crystal, symmetry, case, functional, remark, result, measured
NaH4BO4, "P2_1/c, no. 14", -, PBE+D3(BJ), -, unit-cell edge length a 6.140 Å; length of lattice vector b 10.25 Å; unit cell dimension c 5.903 Å; theoretical density 1.975 g/cm^3; average nearest-neighbor distance 1.169 Å; conventional unit-cell parameter β 112.8 deg, "a = 6.143 Å (X-ray diffraction, on the paper's own axes); NaH4BO4 (triclinic, P-1): density = 1.909 g/cm³ (specific gravity)"
ordered Cd0.75Zn0.25Se, "Pm, no. 6", -, DFT (PBEsol), -, unit-cell edge length a 6.914 Å; length of lattice vector b 4.212 Å; unit cell dimension c 7.330 Å; theoretical density 5.589 g/cm^3; average nearest-neighbor distance 2.541 Å; conventional unit-cell parameter β 90.06 deg, -
GaIn4BAs6, "Cm, no. 8", -, r2SCAN meta-GGA, -, unit-cell edge length a 18.23 Å; length of lattice vector b 4.094 Å; unit cell dimension c 8.176 Å; theoretical density 5.526 g/cm^3; average nearest-neighbor distance 2.434 Å; conventional unit-cell parameter β 103.0 deg, -
NiZr, "P4/nmm, no. 129", at p = 7.5 GPa, DFT (PBEsol), -, unit-cell edge length a 3.199 Å; unit cell dimension c 5.934 Å; theoretical density 8.199 g/cm^3; average nearest-neighbor distance 2.609 Å; average distance from the Zr site to its 14 nearest neighbors 2.948 Å, -
Cs2LiSbI6, Fm-3m, at 1.5 GPa, DFT (PBEsol), -, unit-cell edge length a 11.50 Å; theoretical density 5.052 g/cm^3; average nearest-neighbor distance 3.072 Å; shortest bond length from Cs to its first coordination sphere 4.065 Å; longest Cs bond length in the first coordination shell 4.065 Å; ΔV/V -7.299 %, -
TlBPAs, "R3m, no. 160", biaxially strained by -2% in the (11-20) plane, DFT (PBEsol), -, unit-cell edge length a 3.709 Å; unit cell dimension c 19.08 Å; theoretical density 6.901 g/cm^3; average nearest-neighbor distance 2.125 Å; shortest bond length from As to its first coordination sphere 2.198 Å; longest As bond length in the first coordination shell 2.269 Å, -
In2Co9Au, "Cmmm, no. 65", at p = 6 GPa, DFT (PBE), -, unit-cell edge length a 5.219 Å; length of lattice vector b 15.67 Å; unit cell dimension c 3.700 Å; theoretical density 10.50 g/cm^3; average nearest-neighbor distance 2.572 Å; average distance from the Co site to its 12 nearest neighbors 2.613 Å, -
HgSnPb2Te4, "P4/mmm, no. 123", -, DFT (PBEsol), -, unit-cell edge length a 4.439 Å; unit cell dimension c 12.71 Å; theoretical density 8.251 g/cm^3; average nearest-neighbor distance 3.139 Å; shortest bond length from Hg to its first coordination sphere 3.139 Å; longest Hg bond length in the first coordination shell 3.210 Å, -
pseudobrookite TiFe2O5, -, -, PBE+U, -, unit-cell edge length a 3.794 Å; length of lattice vector b 9.957 Å; unit cell dimension c 9.979 Å, "a = 3.732, b = 9.812 Å (pseudobrookite, orthorhombic, Fe/Ti disordered, single crystal, Cmcm setting, diffraction, on the paper's own axes)"
Mg3GeO4, Cm, +1.5% biaxial strain in the (010) plane, rev-vdW-DF2, -, unit-cell edge length a 4.348 Å; length of lattice vector b 4.192 Å; unit cell dimension c 9.945 Å; theoretical density 3.913 g/cm^3; average nearest-neighbor distance 2.022 Å; shortest bond length from Ge to its first coordination sphere 1.901 Å, -
W3Ti4MoSi8, Pm, -, DFT (PBEsol), -, unit-cell edge length a 5.982 Å; length of lattice vector b 3.941 Å; unit cell dimension c 9.661 Å; theoretical density 7.754 g/cm^3; average nearest-neighbor distance 2.494 Å; conventional unit-cell parameter β 90.06 deg, -
Ni6WTa, "P-6m2, no. 187", biaxially strained by -0.8% in the (0001) plane, r2SCAN meta-GGA, -, unit-cell edge length a 5.015 Å; unit cell dimension c 4.296 Å; theoretical density 12.72 g/cm^3; average nearest-neighbor distance 2.486 Å; shortest bond length from Ni to its first coordination sphere 2.453 Å; longest Ni bond length in the first coordination shell 2.608 Å, -
In2SSe2, "P3m1, no. 156", at p = 3 GPa, PBE+D3(BJ), -, unit-cell edge length a 3.863 Å; unit cell dimension c 8.813 Å; theoretical density 6.117 g/cm^3; average nearest-neighbor distance 2.640 Å; shortest bond length from In to its first coordination sphere 2.533 Å; longest In bond length in the first coordination shell 2.888 Å, -
PdPtSe2S2, "P2_1/c, no. 14", -, DFT (PBEsol), -, unit-cell edge length a 5.669 Å; length of lattice vector b 7.999 Å; unit cell dimension c 5.533 Å; theoretical density 6.930 g/cm^3; average nearest-neighbor distance 2.284 Å; conventional unit-cell parameter β 90.66 deg, -
ordered Cd0.1Zn0.9, "Amm2, no. 38", at p = 7.5 GPa, r2SCAN meta-GGA, -, unit-cell edge length a 4.364 Å; length of lattice vector b 2.709 Å; unit cell dimension c 23.55 Å; theoretical density 8.359 g/cm^3; average nearest-neighbor distance 2.646 Å; shortest bond length from Cd to its first coordination sphere 2.709 Å, -
CoPdAg2F7, "Imma, no. 74", -, PBE+U, -, unit-cell edge length a 8.063 Å; length of lattice vector b 10.32 Å; unit cell dimension c 7.632 Å, -
Ba3Ti3O8, C2/m, -1% uniaxial strain along [100], DFT (PBE), -, unit-cell edge length a 9.989 Å; length of lattice vector b 5.694 Å; unit cell dimension c 7.045 Å; theoretical density 5.668 g/cm^3; average nearest-neighbor distance 2.150 Å; shortest bond length from O to its first coordination sphere 1.890 Å, -
ordered GaTe0.25Se0.75, "P-3m1, no. 164", -, r²SCAN+D3(BJ), -, unit-cell edge length a 3.836 Å; unit cell dimension c 32.60 Å; theoretical density 5.144 g/cm^3; average nearest-neighbor distance 2.470 Å; shortest bond length from Ga to its first coordination sphere 2.421 Å; longest Ga bond length in the first coordination shell 2.601 Å, -
HfZr3O8, C2/c, -, DFT (PBEsol), -, unit-cell edge length a 7.159 Å; length of lattice vector b 20.68 Å; unit cell dimension c 5.062 Å; theoretical density 7.271 g/cm^3; average nearest-neighbor distance 2.071 Å; conventional unit-cell parameter β 135.0 deg, -
WS2, "P6_3/mmc, no. 194", biaxially strained by -1.2% in the (0001) plane, PBE+D3(BJ), -, unit-cell edge length a 3.116 Å; unit cell dimension c 12.18 Å; theoretical density 8.042 g/cm^3; average nearest-neighbor distance 2.400 Å; shortest bond length from W to its first coordination sphere 2.400 Å; longest W bond length in the first coordination shell 2.400 Å, "unstrained WS2 (2H, P63/mmc): a = 3.154 Å; unstrained WS2 (P63/mmc): density = 7.51 g/cm³"
Na2Te, Fm-3m, +2.4% uniaxial strain along [111], DFT (PBE), -, unit-cell edge length a 7.372 Å; theoretical density 2.879 g/cm^3; average nearest-neighbor distance 3.178 Å; shortest bond length from Na to its first coordination sphere 3.178 Å; longest Na bond length in the first coordination shell 3.236 Å; ⟨ε⊥⟩ -0.555 %, "unstrained Na2Te (Fm-3m): density = 2.9 g/cm³; unstrained Na2Te (antifluorite, Fm-3m): a = 7.329 Å"
Na3Sb, Pmm2, +2.4% uniaxial strain along [010], r2SCAN meta-GGA, -, unit-cell edge length a 3.447 Å; length of lattice vector b 5.541 Å; unit cell dimension c 5.993 Å; theoretical density 2.767 g/cm^3; average nearest-neighbor distance 3.278 Å; shortest bond length from Na to its first coordination sphere 3.225 Å, "unstrained Na3Sb (Na3As type, P63/mmc): density = 2.67 g/cm³"
ordered Ta0.75Nb0.25C, "Pm-3m, no. 221", -, DFT (PBE), -, unit-cell edge length a 4.479 Å; theoretical density 12.64 g/cm^3; average nearest-neighbor distance 2.239 Å; shortest bond length from Ta to its first coordination sphere 2.239 Å; longest Ta bond length in the first coordination shell 2.239 Å, -
CrMo2WN4, "P3m1, no. 156", -3% uniaxial strain parallel to [0001], DFT (PBEsol), -, unit-cell edge length a 2.817 Å; unit cell dimension c 10.80 Å; theoretical density 10.83 g/cm^3; average nearest-neighbor distance 2.088 Å; shortest bond length from Cr to its first coordination sphere 2.024 Å; longest Cr bond length in the first coordination shell 2.042 Å, -
CoRu2Ba3O9, "P-3m1, no. 164", -, PBE+U, -, unit-cell edge length a 5.816 Å; unit cell dimension c 14.04 Å, -
Ca2SiO4, "P2_1/c, no. 14", -, DFT (PBEsol), -, unit-cell edge length a 5.702 Å; length of lattice vector b 8.185 Å; unit cell dimension c 9.080 Å; theoretical density 3.067 g/cm^3; average nearest-neighbor distance 1.826 Å; conventional unit-cell parameter β 118.3 deg, "a = 5.48 Å (X-ray diffraction by Midgley, on the paper's own axes), density = 3.28 g/cm³ (β, 293 K)"
Co12GdSi6, "R-3m, no. 166", -, PBE+U, -, unit-cell edge length a 10.33 Å; unit cell dimension c 7.762 Å, -
Sr4AuInN2, Amm2, +2.4% uniaxial strain along [100], DFT (PBEsol), -, unit-cell edge length a 5.355 Å; length of lattice vector b 3.704 Å; unit cell dimension c 19.68 Å; theoretical density 5.872 g/cm^3; average nearest-neighbor distance 2.634 Å; shortest bond length from In to its first coordination sphere 2.927 Å, -
double perovskite RuLa2LiO6, -, -, DFT (PBE), not the ground state, unit-cell edge length a 5.557 Å; length of lattice vector b 5.777 Å; unit cell dimension c 9.615 Å; theoretical density 6.340 g/cm^3; average nearest-neighbor distance 2.071 Å; conventional unit-cell parameter β 125.2 deg, "a = 5.556, b = 5.598 Å (powder, 300 K, neutron diffraction, on the paper's own axes)"
ordered In0.5Ga0.5Se, "I222, no. 23", biaxially strained by +1.2% in the (001) plane, r2SCAN meta-GGA, -, unit-cell edge length a 6.637 Å; length of lattice vector b 8.036 Å; unit cell dimension c 7.950 Å; theoretical density 5.365 g/cm^3; average nearest-neighbor distance 2.683 Å; shortest bond length from Ga to its first coordination sphere 2.442 Å, -
Cs4HFBr2, "Cmmm, no. 65", biaxially strained by -2.4% in the (010) plane, DFT (PBE), -, unit-cell edge length a 11.49 Å; length of lattice vector b 12.69 Å; unit cell dimension c 4.074 Å; theoretical density 3.978 g/cm^3; average nearest-neighbor distance 3.139 Å; shortest bond length from Cs to its first coordination sphere 2.899 Å, -
marcasite-type FeSe2, "Pnnm, no. 58", -, PBE+D3(BJ), -, unit-cell edge length a 4.745 Å; length of lattice vector b 5.718 Å; unit cell dimension c 3.559 Å; theoretical density 7.353 g/cm^3; average nearest-neighbor distance 2.340 Å; min. NN distance for Fe 2.340 Å, "a = 4.788, b = 5.778, c = 3.582 Å (198 K, diffraction, on the paper's own axes), density = 7.139 g/cm³ (ferroselite, calculated from measured cell, X-ray)"